DFT results

Pr3RuGe2 [Pnma] by r2SCAN+rVV10 (remark: 4f moments left out) → total magnetic moment per atom 0.00 μ_B/atom
Na2SO3 (0001) surface [P-3, trigonal] by r2SCAN → ionisation energy 4.46 eV
ScAl2Ge [I4/mmm, tetragonal] by linear response in PBEsol → λ 0.27
Na4Sn5O12 [P-1, triclinic] by HSE06 → theoretical electronic band gap 3.26 eV
Ca6VO8 [Fm-3m, cubic] by Meep, on r2SCAN+U with the gap of HSE06 → wire-grid polarisation extinction ratio for 193 nm light 7.9 dB, 193 nm transmittance as a wire-grid polarizer 62 %
BaSe2S [P2_1, monoclinic] by r2SCAN+rVV10 → ΔHf -1.29 eV per atom
NaGaSi2O6 clinopyroxene by HSE06, with r2SCAN's spin-orbit correction → theoretical photodiode band gap 6.45 eV
Hf3ZrN [P-1, triclinic] by r2SCAN → total magnetic moment per atom 0.00 μ_B/atom
Cd2GeTe4 [I-4, tetragonal] by r2SCAN with independent particles and HSE06's gap → polarization anisotropy of the absorption onset 0.20 eV, IPA optical dielectric constant 9.71, maximum theoretical power conversion efficiency (PCE) of a solar absorber layer 500 nm thick 29.6 %, absorption coefficient at 589 nm 9.84 per μm
Ag2CdSiSe2S2 [C2] by r2SCAN+rVV10 → density 5.12 g/cm3, signed distance to the hull of all other phases (positive above) 36 meV per atom, cohesive energy 3.48 eV per atom
CdBiP [C2] by r2SCAN+rVV10 → shear modulus of elasticity 16 GPa, Young's modulus of elasticity 43 GPa
Au2ZnAl [P4mm] by r2SCAN → ΔHf -0.31 eV per atom
CsCl-type CaTl [Pm-3m] by r2SCAN+rVV10 → shear modulus of elasticity 23 GPa, Young's modulus of elasticity 57 GPa
HfAl (100) surface [P4/mmm, tetragonal] by r2SCAN → surface energy per unit area 1.90 J m⁻²
Pd6HgTe2 [I-4m2, tetragonal] by r2SCAN+rVV10 → density 10.34 g/cm3, signed distance to the hull of all other phases (positive above) 72 meV per atom, cohesive energy 3.82 eV per atom, DOS at the Fermi level 0.57 per eV per atom
Cd2SiS4 [I-42m, tetragonal] by HSE06 → theoretical smallest direct band-gap energy Eg,dir 3.71 eV
chalcopyrite AgAlTe2 by HSE06+D3 → cell volume per atom 29.2 Å³/atom; vs experiment: volume 29.31 Å³/atom (diffraction)
AlMoO3 [P2_1/c, monoclinic] by Boltzmann equation in r2SCAN+U → r2SCAN+U coherence fraction κC/(κP + κC) at 300 K 3.08 %, r2SCAN+U average phonon linewidth-to-frequency ratio at 300 K 1.1 %
Gd3ONSe2 [C2/m, monoclinic] by r2SCAN → shear modulus of elasticity 42 GPa, Young's modulus of elasticity 107 GPa
ScTcSn4 [I4/mcm] by r2SCAN, from the optical spectrum → ħω_p (Drude) 2.53 eV
Na4CuO3 [Cc] by r2SCAN+U (remark: without scattering by spins) → κL along a at 300 K (BTE, r2SCAN+U) 1.03 W/m·K, κ_lat,b (300 K, BTE, r²SCAN+U) 1.14 W/m·K, r²SCAN+U Boltzmann transport lattice thermal conductivity κ_lat along [001] at 300 K 1.23 W/m·K, lattice thermal conductivity along the most conductive direction at 300 K (BTE, r2SCAN+U) 1.26 W/m·K, average lattice thermal conductivity of the isotopically pure crystal at 300 K (BTE, r2SCAN+U) 1.14 W/m·K
Na3Co2AlO6 [C2/m] by r2SCAN+U → theoretical electronic band gap 3.21 eV
AgZn2InTe4 [I-42m, tetragonal] by r2SCAN → r2SCAN Boltzmann-transport lattice thermal conductivity κl along the best-conducting direction at 300 K 3.85 W/m·K
Sb3AsS6 [Pmn2_1, orthorhombic] by r2SCAN+rVV10 → compression modulus 28 GPa